At the rev-vdW-DF2 level, HfTaTeSSe2 (space group C2/m) (+0.8% (010) biaxial strain) shows a calculated band gap of 0.0 eV. According to PBEsol+DMFT, Hf4MnCu (space group P4/mmm) (uniaxial ε_[100] = +1%, ε⊥ = 0) has a calculated band gap of 0.0 eV. According to r2SCAN meta-GGA, Ta4MoIr3 (space group I4/mmm) has a calculated band gap of 0.0 eV. In the lab, unstrained AuIn2 (Fm-3m) shows a band gap of 0 eV (a metal, no gap). According to HSE06 hybrid DFT, fluorite-type AuIn2 (uniaxial ε_[111] = +1.5%, ε⊥ = 0) has a calculated band gap of 0.0 eV. At the evGW0@r2SCAN level, K4CdCl6 (space group R-3c) (+3% (0001) biaxial strain) shows a calculated band gap of 7.2 eV. When unstrained ZnS (F-43m) is measured, the band gap is 3.7 eV (295 K, optical transmission). According to r2SCAN+D3(BJ), rock-salt ZnS (space group Fm-3m) (-2.4% (001) biaxial strain) has a calculated band gap of 0.0 eV. According to DFT (PBEsol), CoPd3Sn4 (space group P-3m1) has a calculated band gap of 0.0 eV. At the mBEEF level, YBa2Ag3O6 (space group P4/mmm) shows a calculated band gap of 0.0 eV. According to DFT (PBEsol), BaLuCuAlO5 (space group P4mm) has a calculated band gap of 0.0 eV. At the HSE06 hybrid DFT level, ordered In0.75Al0.25P0.5Sb0.5 (space group P3m1) (using the In3AlAs2Sb2 cell parameters) shows a calculated band gap of 0.0 eV. According to WC, Ta5VPt2 (space group P-4m2) (ferromagnetic) has a calculated band gap of 0.0 eV. At the DSH level, C9H5N (space group P-1) (pressure: 0.5 GPa) (remark: doubtful: the k-mesh, or the interpolation on it, may be too coarse) shows a calculated band gap of 4.8 eV. At the DFT-LDA level, RuCu3Al8 (space group C222) (under biaxial strain of +3.6% in the (010) plane, other dimensions fixed) shows a calculated band gap of 0.0 eV. According to HSE06+D3(BJ), SnSeTe (space group Immm) (pressure: 4.5 GPa) has a calculated band gap of 0.0 eV. Measurements on unstrained AlN (2H, P63mc) find a band gap of 6.2 eV (direct). According to DFT (PBEsol), rock-salt AlN (+0.75% strain applied along the [001] axis) has a calculated band gap of 4.5 eV. At the BEEF-vdW level, NbV4Co5 (space group P4/mmm) (on the lattice of NbV4Rh5) shows a calculated band gap of 0.0 eV.